Simulation summary

According to SevenNet-l3i5 (machine-learned potential), MnP-type PtSi (remark: without LO-TO splitting) has a highest phonon wavenumber at q = 0 (without LO–TO splitting) of 362 cm-1.
According to GGA-PBEsol, Be2PN3 [Cmc21] (under uniaxial strain of -0.75% in the [001] direction) has an ε(0) of 8.9.
At the r²SCAN+SOC level, NaIrSeS [Cm] shows a mean atomic volume of 19.2 Å³/atom.
According to GGA-PBEsol, Mo4Si2CN [P-3m1] has a density of states N(E) averaged over approximately EF ± 0.2 eV of 0.787 states/eV per atom.
At the optB88-vdW level, AuGaTe2 [I-42d] shows a formation energy from the elements of -0.16 eV atom⁻¹.
According to r²SCAN, In3GaNAs3 [Cm] has an average distance from Ga to the nearest atom of 2.243 Å and an average distance from In to the nearest atom of 2.316 Å.
At the GGA-PBEsol level, BaLa2Se3 [P-3m1] (+1.2% [11-20]/[0001] shear strain) shows a lowest zone-center optical phonon frequency (negative if imaginary) of 73.99 cm-1.
According to DD-r²SCANH, SrMgBiH [P4/nmm] has a calculated Eg (direct) of 1.817 eV.
According to HSE06, rock-salt ZnO (under uniaxial strain of +0.75% in the [001] direction) has a calculated Eg (direct) of 3.812 eV. In the lab, unstrained ZnO (P63mc) shows a band gap of 3.4 eV (298 K).
At the r²SCAN level, ZnTiN2 [P3m1] shows an ε(0) of 214.4.
According to SOGGA11, K3AuSeS [R3c] (remark: doubtful: it includes the strain energy of another functional's geometry) has a formation energy from the elements of -0.73 eV atom⁻¹.
According to GGA-PBEsol, Na2Al2SSe3 [C2] (remark: doubtful) has a hole eff. mass (directional harmonic avg.) of 0.602 mₑ.
According to M06-2X, KBiSSe [R3m] has a calculated bandgap of 4.40 eV.
At the GGA-PBEsol level, rutile VO2 shows a mean atomic volume of 9.6 Å³/atom. Experimentally, it has a volume of 9.77 Å³/atom (diffraction).
According to BEEF-vdW, InGaAl2Sb3As [Cm] has a calculated bandgap of 0.27 eV.
At the r²SCAN50 level, CsLuS2 [R-3m] shows a mean atomic volume of 27.7 Å³/atom.
At the r²SCAN+D3(BJ) level, LaNbSe4 [P2/c] shows a CBM effective mass of 1.11 mₑ.
At the GGA-PBEsol level, Cd4Hg2Se4TeS [Cm] shows a mean atomic volume of 28.7 Å³/atom.
At the TM level, MgTiRhIn [F-43m] shows a calculated Eg (direct) of 1.169 eV.
According to rSCAN, HgZn2SeTe2 [Imm2] (under uniaxial strain of +0.5% in the [010] direction) has a calculated bandgap of 0.63 eV.
According to GGA-PBEsol, Ir6Zn3Zr2Al [Immm] has a longitudinal wave speed cL in a polycrystal of 4.898 km/s, a vt (polycrystal) of 2.491 km/s and a Debye temperature derived from elastic moduli of 339.4 K.
According to DD-r²SCANH, HfZrO4 [I-4m2] (-0.75% biaxial strain in the (001) plane) has a calculated Eg (direct) of 7.029 eV.
According to r²SCAN, Ga3PAs2 [Imm2] (remark: without LO-TO splitting) has a highest phonon wavenumber at q = 0 (without LO–TO splitting) of 359 cm-1.
According to r²SCAN, HfAuAl [F-43m] (+0.5% biaxial strain in the (001) plane) has a crystal density of 10.96 g cm⁻³, a ⟨dNN⟩ of 2.706 Å, a shortest Al–X distance (X in the first shell) of 2.706 Å, a maximum first-shell Al–neighbour separation r_max of 2.706 Å and a lattice strain perpendicular to the (001) planes of -0.484 %.